Computed values

Q: What does HSE06 give for Co3NiAl2 (Cm) (remark: doubtful)?
A: The energy of formation is -0.38 eV per atom.

Q: What does MACE-MPA-0 (machine-learned potential) give for PW (I41md)?
A: The energy relative to the Pnma structure is 37.05 meV/atom.

Q: What does PBEsol give for AgAuPt6Zn4 (I4/mmm)?
A: The bulk modulus is 204 GPa.

Q: What does PBEsol give for IrMnRhV (Pmmm) (+4.5% biaxial strain in the (001) plane) (remark: doubtful)?
A: The theoretical band gap is 0.00 eV.

Q: What does r2SCAN give for RuAg2O2F4 (C2/m)?
A: The onset of strong absorption (10 per μm) is 1.124 eV, the reflectance at 589 nm is 45.90 %, the refractive index at 589 nm is 2.023, the extinction coefficient at 589 nm is 2.412, the refractive index at 193 nm is 1.820 and the extinction coefficient at 193 nm is 0.775.

Q: What does LDA give for Heusler MnCo2Si (Fm-3m) (-1% biaxial strain in the (111) plane) (remark: doubtful: the average over energy may be far from the value at the Fermi level itself, and can even change the other way)?
A: The density of states within about 0.2 eV of the Fermi level is 0.394 states/eV per atom, the mean Fermi velocity is 4.200 10⁵ m/s and the spin polarisation near the Fermi level is 44.68 %.

Task: estimate the SevenNet-l3i5 (machine-learned potential) result for In4S4Si (Cc) (-1% uniaxial strain along [010]).
Answer: volume 26.9 Å³ per atom

Q: What does r2SCAN give for I6K2Sn (P4/mnc)?
A: The energy of formation is -1.14 eV per atom.

Task: estimate the r2SCAN result for RbKNaSb (P-3m1).
Answer: bulk modulus 15 GPa

Q: What does PBEsol give for La4Rh2Cu3Au (Cm) (+1% biaxial strain in the (001) plane)?
A: The volume is 22.0 Å³ per atom.

Task: estimate the HSE06 result for ScNbO4 (Cmmm) (-1.6% uniaxial strain along [100]).
Answer: theoretical smallest direct gap 3.819 eV and hole mass (harmonic mean over directions) 1.857 m_e
Experimentally, unstrained ScNbO4 (monoclinic wolframite-type, P2/c) has a band gap of 4.8 eV (powder, UV-vis diffuse reflectance).

Q: What does GFN1-xTB (tight binding) give for BiSe2 (C2/m) (-3.6% uniaxial strain along [010], other dimensions held)?
A: The energy relative to the unstrained cell is 10.62 meV/atom and the uniaxial stress, positive in tension is -4.225 GPa.

Q: What does SCAN+rVV10 give for Au3Y4Zn (P4/mmm) (-2% biaxial strain in the (001) plane)?
A: The density of states within about 0.2 eV of the Fermi level is 0.529 states/eV per atom.

Q: What does DD-r2SCANH give for Al2BaGeO6 (R-3)?
A: The theoretical band gap is 7.19 eV.

Q: What does HSE06 give for Lu3HfN4 (Cmmm)?
A: The theoretical band gap is 0.00 eV.

Task: estimate the SevenNet-0 (machine-learned potential) result for GeRu2SiY (I4mm).
Answer: shear modulus (Hill average) 42.39 GPa, Young's modulus (Hill average) 115.5 GPa, elastic constant C11 209.4 GPa, elastic constant C12 109.2 GPa, elastic constant C13 106.8 GPa and elastic constant C33 197.7 GPa

Task: estimate the r2SCAN+SOC result for Hf2N5NbZr2 (R-3m) (on the lattice of Hf2Ti2NbN5) (remark: doubtful).
Answer: density of states within about 0.2 eV of the Fermi level 0.337 states/eV per atom

Q: What does PBEsol give for In4Se8Sn (R3m) (+3% uniaxial strain along [1-100], other dimensions held)?
A: The density of states within about 0.4 eV of the Fermi level is 0.383 states/eV per atom, the energy relative to the unstrained cell is 4.692 meV/atom and the uniaxial stress, positive in tension is 1.863 GPa.

Task: estimate the MS-PBEl result for Cd2Hg3S2Te3 (Imm2) (remark: doubtful: it includes the strain energy of another functional's geometry).
Answer: energy of formation -0.09 eV per atom

Q: What does AM05 give for Nb3Au2 (I4/mmm) (+1.5% uniaxial strain along [001])?
A: The density of states within about 0.2 eV of the Fermi level is 0.704 states/eV per atom.

Task: estimate the r2SCAN result for Al3CNP2Si (Pm).
Answer: mean distance from the Al site to its 2 nearest neighbours 1.961 Å

Task: estimate the HSE06 result for GeLi2PbS3Se (Cmc21) (Cm order with 39% unlike pairs).
Answer: volume 21.6 Å³ per atom

Q: What does PBEsol give for ZnTa4In5 (P4/mmm)?
A: The energy of formation is 0.21 eV per atom.

Task: estimate the r2SCAN result for K2OsBr6 (Fm-3m) (-2% uniaxial strain along [111]).
Answer: volume 30.5 Å³ per atom
Measurements on unstrained K2OsBr6 (Fm-3m) find a volume of 30.35 Å³/atom (diffraction).

Task: estimate the DSH result for CO2 (R-3c) (at 3 GPa).
Answer: theoretical smallest direct gap 12.06 eV

Task: estimate the PBEsol+U result for Rb2FeO4 (Cmcm) (spins ferromagnetic).
Answer: net moment 0.29 μB per atom

Task: estimate the HSE06 result for Ba2O5Sc2 (P21/c).
Answer: theoretical smallest direct gap 4.780 eV and median energy of the optical transitions 9.406 eV

Task: estimate the HSE06 result for CoFe7 (Fm-3m).
Answer: volume 12.6 Å³ per atom

Q: What does HSE06 give for Ag6AsPS8 (Pm)?
A: The theoretical smallest direct gap is 1.857 eV.

Task: estimate the PET-OMat-S (machine-learned potential) result for CrCo5 (P-62m) (remark: without LO-TO splitting).
Answer: top optical phonon 275 cm⁻¹

Task: estimate the LDA result for La3In2Ga (P-3m1) (remark: doubtful: it includes the strain energy of another functional's geometry).
Answer: energy of formation -0.50 eV per atom

Task: estimate the HSEsol+SOC result for CGaTi3 (Pm-3m) (-3% biaxial strain in the (001) plane).
Answer: theoretical band gap 0.00 eV